{"compound": "thermal ALD of Ir on Ir(111) from Ir(EtCp)(CO)2, then O2", "system": "doses: 10 Pa for 2 s then 100 Pa for 10 s, with 5 s purges", "method": "a mean-field microkinetic model on rev-vdW-DF2 (worse than guessing on published processes)", "remark": "this model missed its lab check; the precursor already loosens a ligand as it lands; the model has no sink for the precursor's carbon, so any that stays limits growth; self-limited growth; the outcome rests on a by-product's vapour pressure, which is very unsure", "net Ir growth per cycle (400 °C) [atoms/nm²]": 20}
{"compound": "Si", "system": "Ni_Si, with 1 × 10²⁰ cm⁻³ of charge-neutral defects", "method": "r2SCAN + T-matrix and Boltzmann transport", "remark": "this method missed its lab check; the change in the bonds probably reaches beyond the atoms calculated; rough, as its electronic state depends on the k-points; rough, as an atom is too loosely held to be harmonic", "mean phonon-defect scattering rate (1 THz) [ns⁻¹]": 140, "mean phonon-defect scattering rate (1.5 THz) [ns⁻¹]": 210, "mean phonon-defect scattering rate (2 THz) [ns⁻¹]": 69, "mean phonon-defect scattering rate (3 THz) [ns⁻¹]": 170, "mean phonon-defect scattering rate (4 THz) [ns⁻¹]": 160, "mean phonon-defect scattering rate (6 THz) [ns⁻¹]": 130}
{"compound": "hydroxylated (001) surface of monoclinic HfO2, bearing 7.6 bridging OH groups per square nanometre", "system": "reaction O-H* + (O)2HfCl2* → (O)3HfCl* + HCl (later ligand exchange; following O-H* + HfCl4 → O-HfCl3* + HCl and then O-H* + O-HfCl3* → (O)2HfCl2* + HCl; the grafted Hf is bonded to three O of the surface; one surface proton has also moved), lateral cell area of 1.06 nm²", "method": "rev-vdW-DF2//r2SCAN+rVV10", "remark": "not checked against measurements; may be largely strain", "reaction energy (to the separated products) [eV]": 1.57, "reaction energy (to the adsorbed products, before desorption) [eV]": 1.25, "desorption energy of the gaseous product [eV]": 0.32}
{"compound": "reaction GaFI2(g) + e⁻ → GaFI⁻(g) + I(g)", "method": "PBE0-D3(BJ)//ωB97X-D3(BJ)", "remark": "not checked against measurements", "thermochemical threshold energy at 0 K [eV]": -0.16}
{"compound": "a-In-Ga-O (cation ratio In:Ga = 1:2)", "system": "In atom (neighbours O at 2.09, 2.12, 2.17, 2.22 and 2.31 Å; nearest metal Ga at 3.18 Å; 4.7 Å from the defect) at an O vacancy (charge +1; the missing O was bonded to 3 Ga; nearest metals Ga at 2.0 Å, Ga at 2.1 Å, Ga at 2.4 Å, Ga at 2.8 Å and Ga at 3.3 Å)", "method": "r2SCAN meta-GGA", "remark": "a learned potential made the glass; this form is never the stable one in HSE06", "net s spin on the atom (in its PAW sphere) [electrons]": 0.004, "net p spin on the atom (in its PAW sphere) [electrons]": 0.001, "net d spin on the atom (in its PAW sphere) [electrons]": 0.001}
{"compound": "the hcp Ru(0001) / 4 atomic planes of rock-salt ZrN(001) / hcp Ru(0001) junction", "system": "listed from the bottom up, matched at 5:3:5 surface cells, strained by up to 1.4%, each crystal's close-packed rows turned from the last one's by 14° then 14°", "method": "PBEsol + Landauer transport", "remark": "the same calculation in r2SCAN missed its lab check on sharp joins of pure metals; an idealized interface", "specific resistance [fΩ m²]": 2.82, "mean electron reflection probability [%]": 82.6, "Landauer conductance per area [×10¹⁵ S/m²]": 0.2925}
{"compound": "third transition state in the aqueous oxidation of the Al-Sb bond of Al(OH)2(H2O)-SbH2 (a cluster model of AlSb) by H2O2", "system": "3 further explicit waters, etchant at 1 mol/L, multistep oxidation; at this point: Sb-O forms, Al-Sb breaks, O-O breaks and H transfer", "method": "B3LYP-D4/C-PCM", "Al-Sb distance (bond to the leaving group) [Å]": 2.829, "magnitude of the imaginary frequency [cm-1]": 452}
{"compound": "InGaZnO4", "space_group": "P2/m", "system": "Au_Ga, Ga/Zn row ordering, q = +1, S = 1/2, near-Cs symmetry", "method": "DD-PBE0 on HSE06 geometries", "net spin on all the Au atoms [electrons]": 0.24, "net spin on all the Ga atoms [electrons]": -0.01, "net spin on all the In atoms [electrons]": 0.00, "net spin on all the O atoms [electrons]": 0.74, "net spin on all the Zn atoms [electrons]": 0.03}
{"compound": "As + Ba system (two neutral atoms in free space)", "system": "energy: CM frame, scattering: classical, potential: repulsive part, state: lowest found", "method": "scalar-relativistic r2SCAN", "remark": "not checked against measurements", "momentum-transfer cross section (at 100 eV) [Å²]": 5.28, "momentum-transfer cross section (at 300 eV) [Å²]": 3.23, "momentum-transfer cross section (at 1000 eV) [Å²]": 1.76, "momentum-transfer cross section (at 3000 eV) [Å²]": 0.921}
{"compound": "Sr2Rh5B4", "space_group": "Fmmm", "system": "axes labelled in order of increasing length, a to c", "measured": "a = 5.537, b = 10.006, c = 11.625 Å (diffraction, on the paper's own axes)", "method": "r2SCAN meta-GGA", "lattice constant a [Å]": 5.541, "lattice constant b [Å]": 10.062, "lattice constant c [Å]": 11.254}
{"compound": "Si(nPr)Cl3 adsorbed on amorphous Si3N4 with 4.3 NH2 and 4.3 NH per nm²", "system": "non-dissociative adsorption, θ = 0.86 nm⁻²", "method": "HSE06-D3//r2SCAN+rVV10", "remark": "not checked against measurements; one small patch, and a learned potential made the glass; the surface is metastable, as it has a lower form", "adsorption energy (negative if bound) [eV]": -0.85}
{"compound": "bare α-Al2O3 (0001) substrate", "system": "C atom (in CH3Al; bonded to 3 H and Al) of reacted AlHMe2 (split into CH3Al (on O), H (on Al) and CH3 (on Al)), adsorbed at an areal density of 0.73/nm²", "method": "r2SCAN ΔSCF on r2SCAN+rVV10 geometries", "remark": "its lab check passed, but had no case like this; other products may be lower", "core-level C 1s binding energy (from the vacuum level of the adsorbate-free surface, calibrated to one measured line) [eV]": 288.08}
{"compound": "Al", "space_group": "Fm-3m", "system": "N_i, N2 partial pressure of 1 bar, provided no compound precipitates", "method": "RPBE on rescaled r2SCAN geometries", "remark": "the same calculation in r2SCAN missed its lab check on heats of solution; beyond the dilute limit, so only a formal value", "log10 of the solubility in N atoms per host atom (100 °C)": 0.3, "log10 of the solubility in N atoms per host atom (400 °C)": -1.8}
{"compound": "a-In2O3", "system": "In atom (bonded to 6 O; 3.30 Å from the defect) at an O vacancy (charge +2; the missing O was bonded to 4 In; nearest metals In at 2.5 Å, In at 2.6 Å, In at 2.6 Å, In at 2.8 Å and In at 3.3 Å)", "method": "LAK on r2SCAN geometries", "remark": "such values missed their lab check, which had only other elements; a learned potential made the glass; the sign means little, as η is near 1", "quadrupole coupling C_Q of ¹¹⁵In [MHz]": -154}
{"compound": "amorphous In-Ga-Zn oxide (In:Ga:Zn = 2:3:1)", "system": "Zn atom (bonded to 3 O and 1 H; to 4 O without the defect; 1.74 Å from the defect) at interstitial H (charge -1; as H on metal; nearest metals Ga at 1.6 Å, Zn at 1.7 Å, Ga at 2.5 Å, Ga at 3.0 Å and In at 3.0 Å)", "method": "r2SCAN meta-GGA", "remark": "not checked against measurements; a learned potential made the glass; usually not the lowest form at this charge; includes a lasting rearrangement of the glass; without the cell's charged background, about 0.2 eV higher per unit of positive charge; with the core hole its sign may differ", "initial-state Zn 1s binding-energy shift (relative to its element's mean in the defect-free film) [eV]": -0.40, "initial-state Zn 1s binding-energy shift (relative to the same atom without the defect) [eV]": -0.10}
{"compound": "a-SiO2 with 4.1 surface OH sites per nm²", "system": "etch step (*O)SiCl3 + HF(g) → *OH + SiCl3F(g) (HF breaking the last Si-O back bond; once the site has reacted with 2 HCl), 1.45 nm² slab cell, reaction at the Si with starting bonds of 1.61 Å to O and 2.01, 2.03 and 2.04 Å to Cl, of which the 1.61 Å one is cleaved", "method": "RPBE//r2SCAN+rVV10", "remark": "not checked against measurements; a better way to the gas may need less; one patch of a glass that a learned potential made; one site of one small amorphous model; the surface is metastable, as it has a lower form", "desorption energy of the gaseous product [eV]": -0.16}